Computed values

formula	space group	case	theory	remark	result	lab value
SrC$_{6}$F	P6$_{3}$/mmc	-	r²SCAN	-	phonon-limited resistivity at 300 K along the most conductive direction (r2SCAN) 5.52 uOhm cm; r2SCAN electrical resistivity anisotropy ratio (max/min) 13.22; r2SCAN electron-phonon resistivity at 77 K in the Ziman approximation 1.08 uOhm cm; temperature coefficient of the phonon-limited resistivity at 300 K in r2SCAN 0.555 % per K; r2SCAN Drude scattering time τ at 300 K 25.8 fs; ħω_p (r²SCAN) 4.87 eV	-
ZrLiSe$_{2}$	P6$_{3}$/mmc	-	r²SCAN	-	magnetic moment per atom 0.00 μ_B/atom	-
(As2)(As4S4)	P-4m2	(221) surface	r²SCAN+rVV10	perhaps lowered by a distortion	surface energy σ 0.08 J/m2	-
Ti3MoC4	Pm-3m	-	r²SCAN	-	magnetic moment per atom 0.00 μ_B/atom	-
PaTh$_{3}$C$_{4}$	C2/m	spin-orbit: if heavy	the Boltzmann equation for a metal (on r²SCAN's electron-phonon coupling, with PBEsol's spin-orbit correction)	-	resistivity due to phonon scattering at 300 K, calculated with the r2SCAN functional and any correction for spin-orbit interaction 87.26 uOhm cm; minimum over directions of the phonon-limited resistivity ρ at 300 K (r2SCAN, with SOC correction if any) 75.98 uOhm cm; maximum-to-minimum directional resistivity ratio from r2SCAN with any spin-orbit coupling correction 1.36; electronic mean free path ℓ at T = 300 K from r²SCAN, with any spin–orbit coupling correction included 2.7 nm; Drude momentum relaxation time of electrons at 300 K in r2SCAN, with any spin-orbit coupling correction included 6.1 fs; 300 K resistivity of 8-nm-wide square nanowires from r2SCAN, corrected for spin-orbit interaction where applicable 101.8 uOhm cm	-
MoZrGe	Cmce	-	GGA-PBEsol	-	logarithmic average phonon frequency ω$_{log}$ 15.5 meV; defect-free London length λ$_{L}$ 69 nm; superconducting coherence length in the clean limit 122 nm; Fermi-surface variation of the superconducting energy gap Δ 69 %; λ × mean-squared phonon energy 208 meV²	-
GaAlB$_{2}$O$_{6}$	R$\bar{3}$	gap: G0W0	MPB, on r²SCAN with the gap of G0W0@r²SCAN	-	short-wavelength limit of anomalous group-velocity dispersion in a waveguide 470 nm	-
Al$_{2}$Os$_{3}$Mn	P$\bar{3}$m1	-	r²SCAN	-	bulk elastic modulus 263 GPa	-
Co$_{2}$Y$_{2}$C$_{3}$	P$\bar{4}$m2	-	r²SCAN	-	cell volume per atom 13.8 Å³/atom	-
InYN$_{2}$	R$\bar{3}$m	temperature: 600, bands: hse06, carriers: holes, doping: 19	perturbation theory (r²SCAN)	-	optical dielectric constant (AMSET input) 7.9	-
NbTaHg$_{2}$O$_{6}$	Ima2	-	r²SCAN	-	D$_{calc}$ 8.42 g/cm3; E$_{compound}$ − E$_{competing}$ phases 1 meV atom⁻¹; cohesive energy E$_{c}$ 5.45 eV atom⁻¹	-
AlCsO$_{2}$(100)	Fd$\bar{3}$m	-	r²SCAN	-	surface energy σ 1.19 J/m2	-
β-CrPO$_{4}$	-	-	r²SCAN+U	-	cell volume per atom 10.3 Å³/atom	CrPO4 (Imma): volume 11.74 Å³/atom (diffraction)
PdPt2S3	P42/mmc	-	r²SCAN	-	enthalpy of formation -0.52 eV atom⁻¹	-
Fe2CoRu	Fm-3m	-	r²SCAN	-	cell volume per atom 12.4 Å³/atom	-
Zn$_{2}$CdMgSb$_{4}$	P2$_{1}$	temperature: 300	r²SCAN	-	highest principal lattice thermal conductivity (LTC) at 300 K from an r2SCAN phonon BTE calculation 1.77 W/m-K; direction-averaged phonon thermal conductivity of the isotopically pure crystal at 300 K from the Boltzmann transport equation with r2SCAN 1.68 W/m-K; four-phonon scattering fraction for heat-carrying modes at 300 K from the Boltzmann transport equation with r2SCAN 7.7 %; phonon mean free path at 50% cumulative lattice thermal conductivity at 300 K (BTE, r2SCAN) 91.8 nm; κ$_{L}$ along a at 300 K (BTE, r2SCAN) 1.76 W/m-K; BTE-calculated b-direction phonon thermal conductivity κ$_{ph}$ at 300 K in r2SCAN 1.68 W/m-K	-
beta-HgS	F-43m	-	Boltzmann transport at a constant relaxation time (r²SCAN's bands fitted to HSE06's, with spin-orbit coupling)	-	power factor S²σ at optimal electron doping at 300 K for a relaxation time of 10 fs 0.8 μW/(cm K²); n-type PF_max (best axis, 300 K, τ = 10 fs) 0.8 μW/(cm K²); p-type power factor maximised over carrier concentration at 300 K for a 10 fs scattering time 13.2 μW/(cm K²); doping-optimized p-type power factor along the most favorable axis at 300 K for a 10 fs scattering time 13.2 μW/(cm K²); hole conductivity effective mass m*$_{c}$ (p = 10²⁰ cm⁻³, T = 300 K) 0.73 m_e; constant-relaxation-time thermoelectric power for 10²⁰ holes/cm³ at 300 K 178 μV K⁻¹	-
Mg$_{2}$LaLi	Fm$\bar{3}$m	-	r²SCAN	-	enthalpy of formation -0.03 eV atom⁻¹	-
MgAl2Te4	I-4	-	Boltzmann equation in r²SCAN+rVV10	-	relative coherence contribution to the lattice thermal conductivity at 300 K (BTE, r2SCAN) 1.00 %; lattice thermal conductivity anisotropy κ$_{max}$/κ$_{min}$ at 300 K (dispersion-corrected r2SCAN) 1.3; smallest principal value of the lattice thermal conductivity tensor at 300 K from r²SCAN with van der Waals interactions 4.62 W/m-K; mean phonon Γ/ω (r2SCAN+vdW, 300 K) 0.7 %; average lattice thermal conductivity at 300 K from the Boltzmann transport equation with r2SCAN 5.11 W/m-K	-
Sc$_{3}$O$_{4}$	Cmmm	-	GGA-PBEsol	-	D$_{calc}$ 3.97 g/cm3; E$_{compound}$ − E$_{competing}$ phases 110 meV atom⁻¹; density of states at the Fermi level 0.22 per eV per atom	-
Zn$_{2}$HgAg$_{2}$	I4/mmm	-	r²SCAN+rVV10	-	enthalpy of formation 0.03 eV atom⁻¹	-
Zr$_{15}$MgLi$_{4}$N$_{20}$	P4/m	-	r²SCAN	-	bulk elastic modulus 241 GPa	-
Ba2HfTiO6	P4/mmm	-	r²SCAN	-	shear elastic modulus 113 GPa; elastic modulus 279 GPa	-
Mn$_{2}$Lu$_{2}$O$_{7}$(211)	Fd$\bar{3}$m	-	r²SCAN+U	-	surface energy σ 1.98 J/m2	-
Sn$_{4}$Hf$_{2}$Ba	I4/mmm	-	r²SCAN	-	shear elastic modulus 23.9 GPa; elastic modulus 64.3 GPa	-
Ga$_{2}$ZnSiSb$_{4}$	I$\bar{4}$2m	temperature: 300	Boltzmann equation in PET-MAD, on a structure that the potential relaxed and DFT didn't	-	BTE-calculated κ$_{latt}$ in the direction of easiest heat flow at 300 K (ML interatomic potential) 30.51 W/m-K; Boltzmann-transport lattice thermal conductivity κ$_{l}$ along the poorest-conducting direction at 300 K from a machine-learned force field 29.69 W/m-K; max-to-min anisotropy ratio of the phonon thermal conductivity at 300 K from BTE calculations with a machine-learned force field 1.03; κ$_{L}$,avg (300 K, isotopically pure, BTE, MLIP) 30.80 W/m-K; phonon ⟨Γ/ω⟩ at 300 K (MLIP, BTE) 0.55 %; κ$_{C}$/(κ$_{P}$ + κ$_{C}$) at 300 K (phonon BTE, ML potential) 0.42 %	-
CuHfSi(013)	Pnma	-	r²SCAN	-	surface energy σ 2.07 J/m2	-
W$_{2}$NaSbO$_{8}$	C2	-	r²SCAN+rVV10	-	enthalpy of formation -2.13 eV atom⁻¹	-
MoO$_{3}$	P6$_{3}$/m	-	r²SCAN+U	-	enthalpy of formation -1.85 eV atom⁻¹	MoO3 (molybdite, Pnma): formation enthalpy -745.2 kJ/mol, or -1.931 eV/atom (298 K)
Re2WOsO12	R-3m	spin-orbit: if heavy	Ziman's formula (on r²SCAN's electron-phonon coupling, with PBEsol's spin-orbit correction)	-	temperature coefficient of the phonon-limited resistivity at 300 K 0.509 % per K	-
CrCaKO$_{4}$F	P2$_{1}$/c	-	HSE	-	calculated energy gap 4.56 eV	-
WSn$_{3}$O$_{6}$	C2/c	-	r²SCAN with the gap of HSE06, with independent particles	-	extinction coefficient κ of the film at a wavelength of 193 nm 1.29; index of refraction of the film at 193 nm 2.14	-